| Crystal | Symmetry | Case | Theory | Remark | Result | expt. |
|---|---|---|---|---|---|---|
| wurtzite GaN | - | -1.5% biaxial strain in the (11-20) plane | PBE | - | energy relative to the unstrained cell 6.938 meV/atom; mean in-plane stress, positive in tension -5.435 GPa | - |
| ZnSe | #129 | +3% biaxial strain in the (001) plane | PBE+D3(BJ) | - | volume 21.7 Å³/atom | unstrained ZnSe (F-43m): volume 22.55 Å³/atom (diffraction) |
| W2S3Se | - | two-dimensional crystal, +2% biaxial strain in its plane | PW91 | - | hole mass (harmonic mean over directions) 1.884 m_e | - |
| Cu | Fm-3m | - | PBE | - | bulk modulus 152 GPa | bulk modulus 137 GPa |
| CuSnO2 | - | two-dimensional crystal, +2.4% biaxial strain in its plane | PBEsol | - | density of states within about 0.2 eV of the Fermi level 0.412 states/eV per atom; energy relative to the unstrained cell 13.57 meV/atom; mean in-plane stress, positive in tension 2.524 N/m | - |
| GeSn7 | #215 | +1.6% uniaxial strain along [110] | PBEsol | - | density of states within about 0.2 eV of the Fermi level 0.080 states/eV per atom; energy relative to the unstrained cell 1.342 meV/atom; uniaxial stress, positive in tension 0.922 GPa | - |
| zincite (ZnO) | - | at 10 GPa | PBE | doubtful | mean electronic relative permittivity 5.149 | ZnO (2H, P63mc) at ambient pressure: electronic permittivity 3.72 |
| HfZr2NbO8 | Pmm2 | -0.8% uniaxial strain along [001] | PBE | doubtful | density of states within about 0.4 eV of the Fermi level 0.259 states/eV per atom | - |
| GaAlSb2 | #156 | -1.5% biaxial strain in the (11-20) plane | PBE | - | volume 29.5 Å³/atom | - |
| HfVTi2O8 | #89 | - | MACE-MPA-0 (machine-learned potential) | without LO-TO splitting | top optical phonon 684 cm-1 | - |
| YBiO2Te | #107 | - | r2SCAN | - | hole mass (harmonic mean over directions) 0.395 m_e | - |
| In5N2P3 | #44 | -0.75% uniaxial strain along [100] | MACE-MPA-0 (machine-learned potential) | - | volume 21.7 Å³/atom | - |
| InSc2AlO6 | #146 | +0.5% biaxial strain in the (0001) plane | HSE06 | - | calculated smallest direct gap 5.436 eV | - |
| Fe7Co6Ni | #10 | - | WC | - | density of states within about 0.4 eV of the Fermi level 0.842 states/eV per atom; spin polarisation near the Fermi level -62.24 %; largest spin moment on one atom 2.807 μB | - |
| FeAl2F9 | #164 | - | PBE | - | largest spin moment on one atom 4.186 μB | - |
| W | #229 | - | LDA | - | elastic constant C44 152.0 GPa; Poisson's ratio (Hill average) 0.296; longitudinal speed of sound in a polycrystal 5.320 km/s; transverse speed of sound in a polycrystal 2.862 km/s; elastic Debye temperature 381.7 K | C44 161 GPa (single crystal, 293 K), Poisson's ratio 0.29 (wire), longitudinal speed of sound 5410 m/s (polycrystal, drawn), transverse speed of sound 2.909 km/s (cubic, 0 K), Debye temperature 400 K (compiled low-temperature limit) |
| WRe2S6 | - | two-dimensional crystal | MACE-MPA-0 (machine-learned potential) | - | energy of formation -0.57 eV/atom | - |
| TaSi3C4 | #156 | -3% uniaxial strain along [11-20] | r2SCAN | - | mean transverse strain 0.487 % | - |
| CdGeAs2 | #39 | - | r2SCAN+rVV10 | doubtful: it includes the strain energy of another functional's geometry | energy of formation -0.09 eV/atom | CdGeAs2 (I-42d): formation enthalpy -64.8 kJ/mol |
| Hf3ZrO8 | #38 | - | SCAN | - | mean electron mass 0.93 m_e | - |
| Sb2GaAs3 | #156 | on the lattice of In2GaAs3 | LDA | - | density of states within about 0.2 eV of the Fermi level 0.396 states/eV per atom | - |
| VNbO4 | #51 | +3% uniaxial strain along [010], other dimensions held | LDA | - | density of states within about 0.4 eV of the Fermi level 0.452 states/eV per atom; spin polarisation near the Fermi level 42.49 %; largest spin moment on one atom 1.417 μB | - |
| Cu7GeSi | P3m1 | on the lattice of Co7GeSi | PBEsol | - | density of states within about 0.2 eV of the Fermi level 0.230 states/eV per atom | - |
| GaTaCGe | #156 | - | MACE-MPA-0 (machine-learned potential) | - | shear modulus (Hill average) 21.13 GPa; Young's modulus (Hill average) 58.57 GPa; elastic constant C11 116.2 GPa; elastic constant C12 83.54 GPa; elastic constant C13 61.37 GPa; elastic constant C33 126.4 GPa | - |
| Pb2SrCl6 | #139 | - | PBE | - | hole mass (harmonic mean over directions) 2.583 m_e | - |
| InScNP | #156 | +0.75% biaxial strain in the (0001) plane | GW (G₀W₀@PBE) | - | calculated band gap 1.82 eV | - |
| Ga3Al2P5 | I-4m2 | on the lattice of Ga3Al2As5 | WC | - | mean electron mass 0.08 m_e | - |
| Li2MgPb | P63/mmc | +1.2% biaxial strain in the (10-10) plane | HSE06 | - | calculated band gap 0.00 eV | - |
| PtSe | - | two-dimensional crystal, on the lattice of PtTe | LDA+SOC | - | density of states within about 0.2 eV of the Fermi level 0.723 states/eV per atom | - |
| ScInN2 | C2 | - | PET-OMAD-S (machine-learned potential) | - | volume 11.9 Å³/atom | - |
| WNiAl3 | I4mm | at 10 GPa | PBE | - | volume 13.4 Å³/atom | - |
| Fe5ZnO8 | #216 | -1.2% uniaxial strain along [110] | PBE | - | net moment 1.00 μB/atom | unstrained Zn0.5Fe2.5O4 (alloy, spinel, Fd-3m): saturation moment per atom 0.829 μB |